{"compound": "CaMg₅GaSn", "space_group": "No. 15", "method": "r²SCAN", "volume [Å³/atom]": 24.4}
{"compound": "Pt₃NiS₈", "space_group": "No. 166", "system": "+1.6% biaxial strain in the (10-10) plane", "method": "HSE06+D3", "calculated energy band gap [eV]": 0.90}
{"compound": "WMo5N3", "space_group": "P3m1", "method": "r2SCAN+SOC", "volume [Å³/atom]": 12.0}
{"compound": "HgMg₂Zn₂SeTe₄", "space_group": "No. 8", "method": "r²SCAN", "electron effective mass m* [mₑ]": 0.11}
{"compound": "AlNb2Mo", "space_group": "P4/mmm", "method": "PBEsol", "polycrystalline longitudinal elastic wave velocity vl [km s⁻¹]": 5.941, "polycrystalline transverse sound velocity [km s⁻¹]": 2.974, "elastic-constant Debye temperature TD [K]": 390.4}
{"compound": "CdAl₄P₄Se", "space_group": "No. 160", "method": "r²SCAN", "hole effective mass (harmonic mean over directions) [mₑ]": 0.483}
{"compound": "PbTiAs₂O₈", "space_group": "No. 12", "system": "on the lattice of BaTiAs2O8", "method": "r²SCAN", "median optical transition energy [eV]": 6.953}
{"compound": "UAsTe", "space_group": "No. 139", "method": "LDA (VWN)", "density of states N(E) averaged over approximately EF ± 0.2 eV [states/eV per atom]": 2.507, "spin polarisation in the vicinity of the Fermi level [%]": 82.36, "maximum local spin moment [Bohr magnetons]": 1.797, "measured": "ordered moment 1.59 μB (for U, 4.2 K, neutron powder diffraction)"}
{"compound": "GaBr2", "space_group": "C2/m", "system": "at 1.5 GPa", "method": "r2SCAN+rVV10", "volume [Å³/atom]": 28.9}
{"compound": "Rb₂LiAuH₆", "space_group": "No. 139", "system": "+0.5% uniaxial strain along [100]", "method": "PBEsol", "strain energy [meV atom⁻¹]": 0.010, "applied uniaxial stress (σ > 0 for tension) [GPa]": 0.142}
{"compound": "Cs2La2SSe3", "space_group": "P3m1", "method": "B3LYP", "calculated lowest direct bandgap [eV]": 3.835}
{"compound": "Sr₄Ca₂SnGeS₈", "space_group": "No. 12", "method": "PET-OMat-S (machine-learned potential)", "remark": "without LO-TO splitting", "highest Γ-point phonon frequency [cm-1]": 248}
{"compound": "V6MoFe", "space_group": "Cmmm", "method": "SCAN+rVV10", "density of states N(E) averaged over approximately EF ± 0.2 eV [states/eV per atom]": 0.996, "ΔE (vs. P4/mmm phase) [meV atom⁻¹]": -4.28}
{"compound": "Y₃ZnGa₂", "space_group": "No. 139", "system": "-1.5% biaxial strain in the (001) plane", "method": "r²SCAN", "density of states N(E) averaged over approximately EF ± 0.4 eV [states/eV per atom]": 0.521, "strain energy [meV atom⁻¹]": 3.105, "average of the two in-plane principal stresses (tension taken as positive) [GPa]": -1.376}
{"compound": "Pd₃In", "space_group": "No. 221", "system": "+3.6% biaxial strain in the (110) plane, other dimensions held", "method": "SCAN+rVV10", "density of states N(E) averaged over approximately EF ± 0.2 eV [states/eV per atom]": 0.804, "average vF [10⁵ m/s]": 3.558, "strain energy [meV atom⁻¹]": 41.31, "average of the two in-plane principal stresses (tension taken as positive) [GPa]": 10.94}
{"compound": "Mg₃Cd₅S₈", "space_group": "No. 160", "method": "r²SCAN", "electron effective mass m* [mₑ]": 0.21}
{"compound": "CsCl-type YPd", "method": "MEAM (force field)", "bulk modulus [GPa]": 107}
{"compound": "Ca₃SiO", "space_group": "No. 74", "system": "+2% uniaxial strain along [100]", "method": "LDA", "volume [Å³/atom]": 19.8, "measured": "unstrained Ca3SiO (Pnma): volume 20.98 Å³/atom (diffraction)"}
{"compound": "Sr₂YBiO₂Te₃", "space_group": "No. 8", "system": "+2.4% biaxial strain in the (001) plane, other dimensions held", "method": "HSE06", "calculated energy band gap [eV]": 2.46}
{"compound": "Cs2Rb2HgSb2", "space_group": "R-3m", "method": "RS-DDH", "calculated lowest direct bandgap [eV]": 1.754}
{"compound": "TaRu", "space_group": "P4/mmm", "method": "BLYP", "density of states N(E) averaged over approximately EF ± 0.2 eV [states/eV per atom]": 1.101, "average vF [10⁵ m/s]": 4.586}
{"compound": "Pt₄AuNi₅", "space_group": "No. 123", "method": "PET-OMat-S (machine-learned potential)", "remark": "without LO-TO splitting", "highest Γ-point phonon frequency [cm-1]": 233}
{"compound": "Ba2SrPbTe4", "space_group": "P2/m", "system": "on the lattice of Ba2SrCaTe4", "method": "PET-OMat-S (machine-learned potential)", "Hill shear modulus [GPa]": 18.06, "Young's modulus E in the Hill approximation [GPa]": 45.89, "isotropic Poisson ratio (VRH)": 0.271, "polycrystalline longitudinal elastic wave velocity vl [km s⁻¹]": 3.193, "polycrystalline transverse sound velocity [km s⁻¹]": 1.791, "elastic-constant Debye temperature TD [K]": 173.8}
{"compound": "Zr6CrSb2", "space_group": "P-62m", "method": "PBEsol+DMFT", "calculated energy band gap [eV]": 0.00}